Simulation summary

| Formula | Symmetry | Case | Method | Remark | Result | observed |
|---|---|---|---|---|---|---|
| trigonal Nb2MoCN2 | P3m1 | - | PBEsol | - | heat of formation -0.9 eV atom⁻¹ | - |
| tetragonal ordered In0.5Ga0.25Al0.25Sb | P-42m | - | B3LYP | - | calculated E_g 1.2 eV | - |
| wurtzite Si0.5Ge0.5 | - | - | HSE06 | - | calculated direct gap E_g,dir 1.140 eV | - |
| trigonal Hf2ZrCN2 | P3m1 | - | r2SCAN | - | second-order elastic constant C33 460.3 GPa; second-order elastic constant C44 193.0 GPa; Drude plasma energy ħω_p averaged over directions 6.598 eV; Drude ħω_p (ab-plane component) 6.882 eV; c-axis Drude plasma frequency 5.992 eV; orientationally averaged ρλ figure of merit 10.08 10⁻¹⁶ Ω m² | - |
| Na2ClF | P4/mmm | - | PBE | doubtful: the cell and its end members may not have kept one structure | ΔE_mix vs. Fm-3m NaCl and Fm-3m NaF 121.1 meV per atom | - |
| tetragonal Hf2Ge | I4/mcm | -0.75% biaxial strain in the (001) plane | PW91 | - | electronic DOS in a window of about ±0.2 eV centered on the Fermi energy 0.388 states/eV per atom | - |
| hexagonal MgAuSn | P63mc | on the lattice of YAuSn | r2SCAN | - | ρ_0λ along c 9.628 10⁻¹⁶ Ω m² | - |
| trigonal MgBe2N2 | P-3m1 | -1% uniaxial strain along [0001] | PBEsol | - | a-axis lattice constant 2.953 Å; cell length c 5.030 Å; D_calc 3.074 g/cc; avg. NN distance r_NN 1.857 Å; shortest bond length from Be to its first coordination sphere 1.771 Å; maximum first-shell Be–neighbour separation r_max 1.775 Å | unstrained MgBe2N2 (P-3m1): a = 2.955, c = 5.088 Å (diffraction) |
| α-Sc | - | - | WC | - | electronic DOS in a window of about ±0.2 eV centered on the Fermi energy 1.915 states/eV per atom; Fermi velocity averaged over the Fermi surface 2.478 10⁵ m/s | - |
| tetragonal ordered Sc0.5Al0.5N | P-4m2 | - | HSE06 | - | calculated E_g 3.4 eV | - |
| tetragonal Sn2Co | I4/mcm | - | PBE | - | calculated E_g 0.0 eV | - |
| half-Heusler ScNiSb | - | - | PBEsol | - | D_calc 6.808 g/cc; avg. NN distance r_NN 2.614 Å; a-axis lattice constant 6.036 Å; mean distance d_avg of the 8 nearest atoms from the Ni site 2.614 Å | a = 6.076 Å (half-Heusler, MgAgAs type, 300 K, powder X-ray diffraction) |
| fcc Ca | Fm-3m | +1% biaxial strain in the (111) plane | r2SCAN | doubtful | ρ_c (phonon-limited, 300 K) 5.538 micro-ohm cm; electron-phonon coupling strength λ 0.126 | unstrained Ca (fcc, Fm-3m): resistivity 3.43 μΩ cm (273 K) |
| fcc Pt | - | - | GFN1-xTB (tight binding) | - | V/N 17 Å^3/atom | volume 15.08 Å³/atom (diffraction) |
| orthorhombic ordered Mg0.5Zn0.5 | Pmma | - | PBEsol | - | electronic DOS in a window of about ±0.4 eV centered on the Fermi energy 0.279 states/eV per atom; VRH shear modulus G 19.19 GPa; isotropic Young's modulus in the Voigt–Reuss–Hill (VRH) scheme 51.74 GPa; max. Γ phonon freq. (computed cell) 279.3 cm-1; Poisson's ratio ν_H in the Hill approximation 0.348; longitudinal sound speed in the polycrystalline material 4.356 km/s | - |
| delafossite CuAlO2 | R-3m | - | PBEsol | doubtful | κ_L along the c axis at 300 K 70.92 W m⁻¹ K⁻¹ | thermal conductivity 3.5 W/(m K) (delafossite, 298 K, bulk material) |
| tetragonal Sc2AlN3 | I4/mmm | +4.5% uniaxial strain along [001], other dimensions held | PBE0 | - | calculated direct gap E_g,dir 2.309 eV | - |
| wurtzite ZnO | P63mc | - | WC | - | V/N 12 Å^3/atom | volume 11.80 Å³/atom (diffraction) |
| NiAs-type LaI | - | - | PBEsol | - | electronic DOS in a window of about ±0.2 eV centered on the Fermi energy 0.565 states/eV per atom; Fermi velocity averaged over the Fermi surface 3.823 10⁵ m/s; Drude plasma energy ħω_p averaged over directions 2.984 eV; Drude ħω_p (ab-plane component) 3.326 eV; c-axis Drude plasma frequency 2.143 eV; orientationally averaged ρλ figure of merit 26.24 10⁻¹⁶ Ω m² | - |
| c-BN | - | +2% biaxial strain in the (111) plane | PBEsol | - | harmonic mean of the directional hole effective masses 0.563 m_e; VRH shear modulus G 362.2 GPa; isotropic Young's modulus in the Voigt–Reuss–Hill (VRH) scheme 799.2 GPa; strain-induced change in total energy 14.62 meV per atom; mean in-plane stress σ_∥ (positive = tensile) 19.35 GPa | unstrained BN (cubic, F-43m): Young's modulus 850 GPa (ceramic, 298 K); unstrained BN (zincblende, F-43m): shear modulus 399 GPa (single crystal, Brillouin scattering) |
| trigonal Nb2Si | P-3m1 | - | PBEsol | - | D_calc 6.873 g/cc; avg. NN distance r_NN 2.531 Å; a-axis lattice constant 3.340 Å; cell length c 5.351 Å; mean distance d_avg of the 6 nearest atoms from the Si site 2.531 Å | - |
| tetragonal Al | I4/mmm | - | r2SCAN | - | electronic DOS in a window of about ±0.4 eV centered on the Fermi energy 0.355 states/eV per atom | - |
| bcc V | - | at 4 GPa | revPBE | - | electronic DOS in a window of about ±0.2 eV centered on the Fermi energy 1.673 states/eV per atom; Fermi velocity averaged over the Fermi surface 4.175 10⁵ m/s; Drude plasma energy ħω_p averaged over directions 8.571 eV; orientationally averaged ρλ figure of merit 3.316 10⁻¹⁶ Ω m² | V (Im-3m) at ambient pressure: plasma energy 5.29 eV (from infrared Drude fit, optical) |
| rock-salt ScN | Fm-3m | +1.6% uniaxial strain along [110] | LDA | - | V/N 11 Å^3/atom | unstrained ScN (Fm-3m): volume 10.94 Å³/atom (diffraction) |